First-principles data

r²SCAN+rVV10 gives tetragonal Ni2SmAs2 [I4/mmm] (remark: 4f moments left out) a magnetic moment of 0.00 μ_B/atom.

a fit to the RPA's screening (on r²SCAN's bands) predicts that tetragonal AlZn2CuSe4 [I-42m] has a screening wave vector of 1.22 Å⁻¹.

Boltzmann equation in PET-MAD, on a structure that the potential relaxed and DFT didn't gives Al4CON2 [I-42m] (temperature: 300) a mean phonon thermal conductivity κ_ph at room temperature from the Peierls-Boltzmann equation with a learned interatomic potential of 88.21 W/m-K, a κ_L along the highest-κ_L direction (BTE, MLIP, 300 K) of 89.88 W/m-K, a MLIP-BTE phonon thermal conductivity at room temperature, minimised over all directions of 84.86 W/m-K, a κ_L anisotropy (max/min) at room temperature from the phonon BTE with an ML potential of 1.06, a MLIP-BTE average κ_lat at room temperature with no isotope scattering of 88.34 W/m-K and an average phonon linewidth-to-frequency ratio at room temperature from the Boltzmann transport equation with a machine-learned interatomic potential of 0.32 %.

DFT-r2SCAN predicts that RhSbAs [P21/c] has a shear modulus of 81 GPa and an E-modulus of 202 GPa.

DFT-r2SCAN gives the (102) surface of orthorhombic indium sulfide bromide (InSBr) [Pbca] an E_surf of 0.14 J m-2.

DFT-r2SCAN gives NiAs-type magnesium selenide [P6_3/mmc] a cell volume per atom of 20.4 Å^3/atom.

DFT-r2SCAN predicts that orthorhombic InGeSbTe4 [Pnma] has a magnetic moment of 0.00 μ_B/atom.

HSE06+D3 gives In2Al3BiSb4 [R3m] a theoretical band-gap energy of 1.09 eV.

DFT-r2SCAN gives tetragonal Co2RbSb2 [I4/mmm] an E_f of -0.10 eV per atom.

r²SCAN+rVV10 predicts that Pt3S [I4/mmm] has a magnetic moment of 0.00 μ_B/atom.

the Bethe-Salpeter equation for an X-ray absorption spectrum (on r²SCAN's bands) predicts that LiBe5NOF12 [P1] has a BSE-calculated cross-section σ at the first peak of the oxygen K-edge NEXAFS spectrum of 8.55 Mb.

Boltzmann equation in PET-MAD, on a structure that the potential relaxed and DFT didn't predicts that tetragonal lanthanum vanadate (LaVO4) [I4_1/amd] (temperature: 300) has a κ_C/(κ_P + κ_C) at room temperature (phonon BTE, ML potential) of 4.43 %, a τ_4ph⁻¹/τ_tot⁻¹ for heat-carrying phonons at room temperature (machine-learned potential, Boltzmann equation) of 11.7 %, a phonon mean free path at 50% cumulative lattice thermal conductivity at room temperature (BTE, machine-learning potential) of 32.0 nm, a κ_L along a at room temperature (MLIP, BTE) of 5.82 W/m-K, a bb component of the lattice thermal conductivity tensor at room temperature (BTE with MLIP force constants) of 5.82 W/m-K and a c-axis κ_lat at room temperature from Boltzmann transport with a machine-learned force field of 10.15 W/m-K.

In the lab, Sb2TeSe2 (R3m) shows a volume of 28.79 Å³/atom (diffraction). r²SCAN+rVV10 predicts that trigonal Sb2TeSe2 [P-3m1] has a cell volume per atom of 29.5 Å^3/atom.

In the lab, Ti3O5 (C2/m) shows a band gap of 0.14 eV. r²SCAN+U predicts that γ-trititanium pentoxide [C2/c] has a theoretical band-gap energy of 0.10 eV.

DFT-r2SCAN predicts that orthorhombic Fe2SrO4 [Pnma] has an incompressibility of 169 GPa.

G0W0@r²SCAN gives tetragonal GaKTe2 [I4/mcm] a lowest direct QP gap from one-shot GW starting from r2SCAN of 2.11 eV and a lowest direct bandgap relative to the fundamental bandgap (one-shot GW from r2SCAN) of 0.26 eV.

phonons alone in r²SCAN, at 300 K predicts that rhombohedral Be4ZrC3 [R-3m] (spin-orbit: if heavy) has a ρ_ph(300 K) of 31.70 μΩ cm and an electronic mean free path ℓ at room temperature from r²SCAN, with any spin–orbit coupling correction included of 17.3 nm.

DFT-r2SCAN gives orthorhombic Co4K2AsTe3 [Amm2] an incompressibility of 32 GPa.

r²SCAN+rVV10 gives triclinic SiP4SeCl2 [P-1] a theoretical band-gap energy of 0.67 eV.

G0W0@r²SCAN gives rhombohedral Al2Ge4O9 [R3] (start: r²SCAN, carriers: holes) a G0W0 hole effective mass along the lightest direction of 0.29 mₑ, a m_h* (G0W0, heaviest direction) of 1.36 mₑ, an assured hole DOS mass m_dh from single-shot GW of 0.77 mₑ, a G0W0 Fermi surface complexity factor for holes of 1.4 and an assured G₀W₀ valence-band complexity factor of 1.4.

r²SCAN+rVV10 gives a (11-23)-oriented rhombohedral SnInGeAs surface [R3m] an E_surf of 0.86 J m-2.

r²SCAN+U, at 300 K with vibrations gives Y4Cr2NbSbO14 [P2221] a r2SCAN+U volume at room temperature including vibrational effects of 12.18 Å^3/atom.

DFT-r2SCAN predicts that monoclinic AlGaNb2Ti4H2 [C2] has an incompressibility of 140 GPa.

r²SCAN+rVV10 predicts that trigonal LaSr2Ge3O9 [P-3m1] has an energy width ΔE of the transparent range above the lowest plasmon resonance of 3.15 eV, a width of the energy window where the principal components of Re ε differ in sign of 0.00 eV, a CIELAB chroma C*_ab of 31, a perceptual lightness L* of 14, an a* of 23 and a CIELAB b* of -21.